DFT (r2SCAN) gives trigonal Ba₃SrNb₂O₉ (barium strontium niobium oxide) [P3̄m1, No. 164] ((0001) biaxial strain, ε∥ = +2.4%, ε⊥ = 0) (remark: without LO-TO splitting) a highest zone-center phonon frequency of 802 cm⁻¹. hybrid DFT (HSE06) gives Hf5Hg [P4/mmm] (remark: without LO-TO splitting) a highest zone-center phonon frequency of 145 cm⁻¹. rev-vdW-DF2 gives Li4AuNI2 [Immm] (remark: without LO-TO splitting) a highest zone-center phonon frequency of 643 cm⁻¹. DFT (r2SCAN) gives triclinic LuZn₂SbSO₅ [P1, No. 1] (remark: without LO-TO splitting) a highest zone-center phonon frequency of 668 cm⁻¹. rev-vdW-DF2 gives LaNiPdAs2 [I-4m2] (remark: without LO-TO splitting) a highest zone-center phonon frequency of 231 cm⁻¹. DFT (PBEsol) gives tetragonal Hf₂NbCN₂ [I4/mmm, No. 139] (remark: without LO-TO splitting) a highest zone-center phonon frequency of 642 cm⁻¹. DFT (PBEsol) gives HgGa4Sb4Te [R3m] (remark: without LO-TO splitting) a highest zone-center phonon frequency of 216 cm⁻¹. DFT (r2SCAN) gives orthorhombic Ag₃PS₄ [Pmn2₁, No. 31] ((100) plane strained biaxially by +0.5%) (remark: without LO-TO splitting) a highest zone-center phonon frequency of 531 cm⁻¹. DFT (r2SCAN) gives triclinic GaB₄As₃PSb [P1, No. 1] (uniaxially strained by -0.8% along [100]) (remark: without LO-TO splitting) a highest zone-center phonon frequency of 695 cm⁻¹. DFT (PBEsol) predicts that tetragonal PdAu₂Zn intermetallic [P4mm, No. 99] (remark: without LO-TO splitting) has a highest zone-center phonon frequency of 207 cm⁻¹. GFN1-xTB (tight binding) predicts that SC16 GaAs [Pa-3] (+1.5% biaxial strain in the (111) plane) (remark: without LO-TO splitting) has a highest zone-center phonon frequency of 229 cm⁻¹. In the lab, unstrained GaAs (F-43m) shows a highest zone-centre phonon of 267.5 cm⁻¹ (zone-centre TO phonon). DFT (PBEsol) gives cubic Mg₆HfO₈ (magnesium hafnium oxide) [Fm3̄m, No. 225] (remark: without LO-TO splitting) a highest zone-center phonon frequency of 675 cm⁻¹. DFT (PBEsol) predicts that trigonal TaNbTi₂C₂ (tantalum niobium titanium carbide) [P3m1, No. 156] (remark: without LO-TO splitting) has a highest zone-center phonon frequency of 642 cm⁻¹. DFT (r2SCAN) gives hexagonal ZnS (zinc sulfide) [P6₃mc, No. 186] (remark: without LO-TO splitting) a highest zone-center phonon frequency of 342 cm⁻¹. Experiment gives ZnS (F-43m) a highest zone-centre phonon of 278 cm⁻¹ (at 16 K, by Raman scattering). DFT (PBEsol) gives Cs3Au2Br [Immm] (at 3 GPa) (remark: without LO-TO splitting) a highest zone-center phonon frequency of 122 cm⁻¹. MACE-MPA-0 (machine-learned potential) predicts that cubic Eu₂FeH₆ (europium iron hydride) [Fm3̄m, No. 225] ((001) plane strained biaxially by +1%) (remark: without LO-TO splitting) has a highest zone-center phonon frequency of 1607 cm⁻¹.